Computed values

In experiments on SiSe2 (phase not stated), the formation enthalpy is -177.6 kJ/mol (single crystal, 298.15 K, fluorine combustion calorimetry). Calculations on silicon diselenide (SiSe2) (space group P-3m1) with rVV10 yield a formation enthalpy of -0.23 eV per atom. Experimentally, NaZnF3 (Pnma) has a formation enthalpy of -1341 kJ/mol (powder, 298 K, quantitative DTA of the reaction NaF + ZnF2). Calculations on NaZnF3 (space group R3c) with PBEsol yield a formation enthalpy of -2.48 eV per atom. With OFR2, we obtain for ordered In0.8Ga0.2As0.6Sb0.4 (space group Imm2) (remark: doubtful: it includes the strain energy of another functional's geometry) a formation enthalpy of -0.06 eV per atom. With AM05, we obtain for NbAg (space group P4/mmm) a formation enthalpy of 0.24 eV per atom. With TM, we obtain for InSnBi (space group Pnma) (remark: doubtful: it includes the strain energy of another functional's geometry) a formation enthalpy of 0.02 eV per atom. With TM, we obtain for TaNiGa2 (space group P4/mmm) a formation enthalpy of -0.34 eV per atom. Calculations on Ti2Mo (space group C2/m) with r²SCAN yield a formation enthalpy of -0.10 eV per atom. With rVV10, we obtain for C6H9BF3NO (space group P21/c) a formation enthalpy of -0.80 eV per atom. With PBEsol, we obtain for AuCoS2 (space group P63/mmc) a formation enthalpy of -0.41 eV per atom. With LAK, we obtain for Hg2Cd2SeTe3 (space group P3m1) a formation enthalpy of -0.32 eV per atom. Calculations on Fe3NiN4 (space group P-43m) with r²SCAN (remark: doubtful: two programs disagree under PBEsol) yield a formation enthalpy of 0.01 eV per atom. Calculations on Mn2FeNi9 (space group P-3m1) with HSE06 yield a formation enthalpy of -0.27 eV per atom. Calculations on Si3GeS8 (space group I-42m) with HSE06+D3(BJ) (remark: doubtful: it includes the strain energy of another functional's geometry) yield a formation enthalpy of -0.71 eV per atom. Calculations on ScBi3Sb2Se9 (space group P3m1) with vdW-DF-C09 (remark: doubtful: it includes the strain energy of another functional's geometry) yield a formation enthalpy of -0.57 eV per atom. Calculations on InGaMgO4 (space group R3m) with HSE06 (remark: doubtful: it includes the strain energy of another functional's geometry) yield a formation enthalpy of -2.08 eV per atom. With RPA@r2SCAN, we obtain for MgTiGa2 (space group P4/mmm) a formation enthalpy of -0.35 eV per atom. With SevenNet-l3i5 (machine-learned potential), we obtain for ordered Rb2Na0.5Li0.5BP2 (space group Cm) a formation enthalpy of -0.43 eV per atom. Calculations on ordered InAlSb0.5P2.5 (space group I-4m2) with optB86b-vdW (remark: doubtful: it includes the strain energy of another functional's geometry) yield a formation enthalpy of -0.17 eV per atom. With r2SCAN-L, we obtain for PbIr2S6 (space group P-31m) (remark: doubtful: it includes the strain energy of another functional's geometry) a formation enthalpy of -0.30 eV per atom. Calculations on SrOs2O6 (space group P63/mcm) with SCAN yield a formation enthalpy of -1.55 eV per atom. With rev-vdW-DF2, we obtain for Nb3Ti2Se7Te3 (space group P3m1) a formation enthalpy of -0.84 eV per atom. With HSE06, we obtain for Mn4FeIr3 (space group I4/mmm) (remark: doubtful) a formation enthalpy of -0.23 eV per atom. Calculations on PdTe2O6F2 (space group P-3) with r2SCAN+rVV10 yield a formation enthalpy of -0.90 eV per atom. With PET-OMat-S (machine-learned potential), we obtain for Cr3VAl4 (space group P4/mmm) a formation enthalpy of -0.03 eV per atom.